PBEsol gives InMg2NaSe4 [I-42m] a mean electron effective mass of 0.20 m_e.
HSE06 gives Pb7S2Se2Te3 [C2/m] a calculated widest gap near the Fermi level of 0.926 eV and a calculated gap between filled and empty levels of 0.926 eV.
HSE06 predicts that a (010)-oriented surface of TeO2 (tellurium dioxide) [Fdd2] (10.6 Å thick) has an electron affinity of 2.16 eV.
WC predicts that CsFe2P2 [I4/mmm] has a density of states within about 0.4 eV of the Fermi level of 0.880 states/eV per atom.
PET-OMat-S (machine-learned potential) predicts that a neutral Al vacancy (12-fold site) in Ti6Ni7Al16 [Fm-3m] (29-atom cell, from the pure elements) has a formation energy of 2.18 eV.
r2SCAN+SOC predicts that Pd4RhSc5 [P4/mmm] (remark: doubtful: it includes the strain energy of another functional's geometry) has a formation energy of -0.96 eV/atom.
MS1 gives a lanthanum atom occupying a barium lattice site (LaBa) in AlPtCaBa [R3m] (1 of 7 replaced) a density of states within about 0.4 eV of the Fermi level of 0.870 states/eV per atom.
PBEsol gives Ti3Se [I-4] a density of states within about 0.4 eV of the Fermi level of 0.870 states/eV per atom, a shear modulus (Hill average) of 64.14 GPa, a Young's modulus (Hill average) of 166.9 GPa, an elastic constant C11 of 218.1 GPa, an elastic constant C12 of 113.4 GPa and an elastic constant C13 of 84.66 GPa.
N12-SX predicts that a nitrogen atom occupying an oxygen lattice site (NO) (next to 1 Hf and 1 Zr) in ZrHf2Ba3O9 [P-3m1] (1 of 18 replaced) (remark: doubtful: the run may have ended in a false, metastable or unconverged electronic or spin state) has a calculated widest gap near the Fermi level of 2.520 eV, a calculated gap between filled and empty levels of 0.000 eV and a largest spin moment on one atom of 0.618 μB.
mBEEF gives CoSeBr [C2/m] (remark: doubtful) a mean electron effective mass of 0.67 m_e.
r²SCAN gives ordered CdS0.875Se0.125 [Pmm2] a lattice constant a of 4.179 Å, a lattice constant b of 8.361 Å and a lattice constant c of 11.81 Å.
r2SCAN+SOC predicts that a (100)-oriented surface of Nb6Ti2Zr [C2/m] (9.6 Å thick) has a density of states within about 0.2 eV of the Fermi level of 1.315 states/eV per atom.
r²SCAN gives LaBaGe2 [Cmcm] a density of 5.784 g/cm³, a mean distance to the nearest neighbour of 2.963 Å, a lattice constant a of 4.706 Å, a lattice constant b of 15.00 Å, a lattice constant c of 6.857 Å and a mean distance from Ge to its 2 nearest neighbours of 2.621 Å.
PBEsol+DMFT gives a (10-10)-oriented surface of Ga4Ag2PdBa [R-3m] (3.8 Å thick) a largest lasting moment of a d shell in the paramagnet of 0.018 μB, a largest instantaneous moment of a d shell of 0.695 μB and a mass enhancement of the quasiparticles of 1.002.
r²SCAN gives a manganese atom occupying a nickel lattice site (MnNi) in L12 Ni3Pt [Pm-3m] (1 of 24 replaced) a density of states within about 0.4 eV of the Fermi level of 1.079 states/eV per atom, a spin polarisation near the Fermi level of -69.06 %, a net spin moment of the cell of 25.84 μB and a largest spin moment on one atom of 3.792 μB.
HSE06 predicts that a neutral In vacancy (site 4 of 5) in In5GaP3As3 [Pm] (24-atom cell) has a calculated widest gap near the Fermi level of 0.720 eV and a calculated gap between filled and empty levels of 0.000 eV.
WC predicts that a (11-20)-oriented surface of GaPdRu2Sc4 [R-3m] (9.1 Å thick) has a work function of 3.30 eV.
LDA predicts that CdNaCsO2 [C2/c] has a calculated band gap of 1.42 eV.
mBEEF gives V3BaO8 [P21/m] a largest spin moment on one atom of 0.972 μB.
SOGGA gives a (100)-oriented surface of Rh2CaGe2 [P4/nmm] (6.3 Å thick) (remark: doubtful: it includes the strain energy of another functional's geometry) a surface energy of 1.38 J/m2.
SOGGA gives Sr4SbAsBr2 [I-4m2] a bulk modulus of 30 GPa.
DD-RSH-CAM gives a neutral Al-on-Ga antisite in InGa2Al5N8 [C222] (32-atom cell) a calculated widest gap near the Fermi level of 4.361 eV and a calculated gap between filled and empty levels of 4.361 eV.
r²SCAN predicts that a (001)-oriented surface of scheelite-type sodium perrhenate (11.5 Å thick) has a calculated band gap of 3.81 eV.
HSEsol predicts that Sc2AlB3N6 [P31m] (remark: doubtful: it includes the strain energy of another functional's geometry) has an energy of mixing from AlBN2 and ScBN2 in the P3m1 structure of 15.64 meV/atom.
HSE06+D3 predicts that a two-dimensional (2D) nanosheet of ReSeTe [P-1] (layer count 1) has a cleavage energy of 0.31 J/m2.
PBEsol gives a neutral In-on-Sb antisite (site 1 of 2) in In5AsSb4 [C2/m] (30-atom cell) a density of states within about 0.4 eV of the Fermi level of 0.517 states/eV per atom.
PET-OMat-S (machine-learned potential) predicts that Cu3NiSc4 [P4/mmm] (remark: without LO-TO splitting) has a highest zone-center phonon frequency of 243 cm-1.
HSE06 gives GaBiTeO6 [P312] a lattice constant a of 5.153 Å, a lattice constant c of 5.015 Å, a density of 7.232 g/cm³, a mean distance to the nearest neighbour of 1.979 Å and a shortest distance between two atoms of 1.921 Å. Experiment gives GaBiTeO6 (P312) a = 5.107, c = 4.932 Å (single crystal).
PET-MAD-S 1.6+D3(BJ) (machine-learned potential) gives Cs2PtF4Br2 [I4/mmm] a formation energy of -2.07 eV/atom.
v2-sregTM predicts that an iron atom occupying a gallium lattice site (FeGa) in MAX-phase niobium gallium carbide (doped with 12.5% iron) has a density of states within about 0.4 eV of the Fermi level of 0.407 states/eV per atom, a spin polarisation near the Fermi level of -0.47 % and a largest spin moment on one atom of 2.704 μB.
PBEsol gives the (001) surface of AgPbAsS3 [P21/c] (3.6 Å film) an electron affinity of 3.73 eV.
PBEsol gives a cadmium atom occupying a gallium lattice site (CdGa) in Ga4Zn3Mg2 [Fmmm] (1 of 16 replaced) a substitution energy of 0.06 eV.